[SevenNet-l3i5+D3(BJ) (machine-learned potential)] tetragonal SrTiO3 in I4/mcm: average volume per atom = 12.0 Å³/atom; vs lab value: volume 11.84 Å³/atom (diffraction)
[revPBE] layered hexagonal aluminium nitride in P6_3/mmc, no. 194, (11-20) surface, 16.5 Å slab (remark: doubtful: it includes the strain energy of another functional's geometry): γ_surf = 1.76 J/m²
[GGA-PBEsol] MoFeP in Pnma, no. 62, (010) surface, 7.3 Å slab (remark: doubtful): DOS near EF (about ±0.2 eV) = 1.101 states/eV per atom
[PET-OMat-S (machine-learned potential)] MnCo2Ge in Fm-3m, no. 225, neutral Ge vacancy (V_Ge), relative to the pure elements, supercell of 32 atoms: formation energy = 3.08 eV
[PET-OMat-S (machine-learned potential)] CoTi in Pm-3m, no. 221, (110) surface, 12.5 Å slab: γ_surf = 1.71 J/m²
[PET-OMAD-S+D3(BJ) (machine-learned potential)] ordered Ga0.5Al0.5Sb in P-4m2, no. 115, (100) surface, 6.5 Å slab: γ_surf = 0.82 J/m²
[GGA-PBE] SnGe2Si7 in Cm, neutral Si vacancy (site 7 of 7), 30-atom cell (remark: doubtful): total magnetic moment per cell = 0.221 Bohr magnetons, maximum site-projected spin moment = 0.016 Bohr magnetons
[MACE-MPA-0 (machine-learned potential)] GaAlP2 in P3m1, (11-20) surface, 11.7 Å film: γ_surf = 0.74 J/m²
[GGA-PBEsol] ZrWSi in Ima2, no. 46: average volume per atom = 16.3 Å³/atom
[GGA-PBE] zinc blende gallium(III) antimonide, Pb-for-Ga substitution (Pb_Ga), 1 out of 16 (remark: doubtful): energy of substitution = 0.84 eV
[DFT-LDA] zinc blende indium monophosphide in F-43m, no. 216, (110) surface, 12.5 Å slab: conduction band minimum below the vacuum level = 4.39 eV; vs lab value: electron affinity 4.4 eV ((110) face, derived from the photoelectric threshold)
[GGA-PBE] TiNb2CN2 in Imm2, no. 44, (010) surface, 6.5 Å slab (remark: doubtful: it includes the strain energy of another functional's geometry): γ_surf = 1.34 J/m²
[GGA-PBE] Hf3Ta9In10 in C2/m, no. 12: DOS near EF (about ±0.4 eV) = 0.641 states/eV per atom, energy relative to the composition-weighted average of Ta6In5 and Hf6In5 in their P63/mmc forms = -0.796 meV atom⁻¹
[GGA-PBEsol] VNbO4 in I-4m2, no. 119: DOS near EF (about ±0.2 eV) = 0.571 states/eV per atom, spin polarization P close to the Fermi level = 89.72 %, maximum site-projected spin moment = 1.646 Bohr magnetons
[PET-OMat-S (machine-learned potential)] Nb4CN2 in I-4m2, no. 119, (100) surface, 8.8 Å slab: γ_surf = 1.49 J/m²
[r2SCAN meta-GGA] InGaNSb in P3m1, no. 156, (11-20) surface, 3.9 Å slab: E_vac − E_VBM = 5.13 eV
[PBE+D3(BJ)] BiSbTe3 in C2/m, no. 12, two-dimensional structure, 2-layer-thick film: conduction band minimum below the vacuum level = 4.33 eV
[SevenNet-l3i5 (machine-learned potential)] GaAlAsSb in P3m1, no. 156, Sn-for-Ga substitution (Sn_Ga), 1 out of 9: energy of substitution = 0.44 eV
[GGA-PBE] Nb2SnS in Imm2, no. 44, (010) surface, 7.1 Å slab: DOS near EF (about ±0.2 eV) = 0.938 states/eV per atom
[PW91] Cs2ClI in R-3m (remark: doubtful: it includes the strain energy of another functional's geometry): heat of formation = -1.83 eV/atom
[GGA-PBEsol] wurtzite cadmium(II) sulfide in P6_3mc, no. 186, (11-20) surface, 4.2 Å slab: conduction band minimum below the vacuum level = 3.67 eV; vs lab value: CdS (P63mc): electron affinity 4.5 eV (n-type)
[GGA-PBE] B2 potassium iodide, (110) surface, 6.1 Å slab: calculated bandgap energy = 3.12 eV; vs lab value: bulk KI (phase not stated): band gap 6.31 eV (10 K)
[MACE-MPA-0 (machine-learned potential)] CsRbAl2As2O7 in Imm2, no. 44: isotropic aggregate VS = 2.335 km s⁻¹, ΘD (elastic) = 291.1 K
[GGA-PBE] Ba2LaNbO6 in C2/m, (010) surface, 9.2 Å film: E_vac − E_VBM = 5.01 eV